First-principles data

Crystal; Symmetry; System; Functional; Remark; Computed band gap [eV]; measured
Au4GaSnSb2; I4/mmm, no. 139; (100) surface, 8.4 Å thick film; HSE06; -; 0.00; -
Sn4Cd3HgSe8; R3m, no. 160; -; BEEF-vdW; -; 0.75; -
monoclinic GeO2; -; (001) surface, 4.4 Å thick film; HISS; -; 4.47; bulk GeO2 (amorphous): optical gap 5.63 eV
SrMnSb2; P4/nmm; -; HSE06; not the ground state; 0.00; -
BaAgBiTe3; P2_1/m, no. 11; (010) surface, 6.8 Å thick film; HSE06; -; 1.39; -
InSiO3; P-31m, no. 162; -; mBJ; -; 4.06; -
Rh4Co; C2/m; (001) surface, 11.2 Å film; PBEsol+DMFT; -; 0.00; -
Mg8Si3GeO16; Pm, no. 6; -; OFR2; -; 4.49; -
Co2SnGe; P21/c; (001) surface, 10.7 Å film; HSE06; -; 0.00; -
ScIrAl2; -; (001) slab, slab thickness of about 14 Å, indexed in the ordered cell, Al atoms nearest the surface replaced with Tl; PBEsol; -; 0.00; -
BaH2TeO2F4; Pmn2_1, no. 31; (100) surface, 8.2 Å thick film; PBEsol+D3(BJ); -; 4.83; bulk BaH2TeO2F4 (Pmn21): optical gap 5.9 eV
Au5Cu4Ga2; C2/m; (100) surface, 8.6 Å film; HSE06; -; 0.00; -
Sr2Ga2Al; C2/m; -; HSE06; -; 0.00; -
Hf3TiSe8; P-3m1, no. 164; -; HSE06+D3(BJ); -; 0.76; -
TaSnS4; P2_1/m, no. 11; -; HSE06+D3(BJ); -; 0.00; -
Ti3PN; Cmcm; (110) surface, 6.0 Å film; LDA; -; 0.00; -
HfTi2Al2; P4/mbm, no. 127; (100) surface, 3.7 Å thick film; HSE06; -; 0.00; -
HfZrS2Se2; C2/m, no. 12; two-dimensional crystal, 1 layer thick; HSE06+D3(BJ); -; 1.51; -
ZrNb2Mo; P4/mmm, no. 123; (110) surface, 6.8 Å thick film; HSE06; -; 0.00; -
SrCo2PAs; I4mm, no. 107; (100) surface, 3.8 Å thick film; PBEsol; -; 0.00; -
Ni4InSn6; I-42m, no. 121; (001) surface, 14.1 Å thick film; r2SCAN; -; 0.00; -
Cr2CoC; Pnma, no. 62; (010) surface, 9.7 Å thick film; PBEsol; -; 0.00; -
CsK2Br3; Immm; (010) surface, 13.7 Å film; HSE06; -; 5.37; -
Ba4La4Sb3As; Amm2, no. 38; -; WC; -; 0.00; -
Ir2In3; -; (0001) slab, thickness ~11 Å, Cd replacing the outermost In atoms; HSE06; -; 0.00; -
BaMg2PtAg; Fmm2, no. 42; -; HSEsol; -; 0.00; -
CeSiO4; I41/amd; (100) surface, 10.5 Å film; HSE06; -; 3.09; -
NaAsS2; C2/c, no. 15; -; HSE06; -; 2.11; NaAsS2 (P21/c): band gap 2.23 eV
InGa3N2As2; R3m, no. 160; -; HSE12s+SOC; -; 0.00; -
TaCrAlC; P-6m2; -; r2SCAN; -; 0.00; -
Ta2Nb5; -; (0001) slab, ~13 Å slab cut parallel to the {111} planes of the cubic parent structure; WC; -; 0.00; -
HoAu2; I4/mmm, no. 139; -; HSE06; -; 0.00; -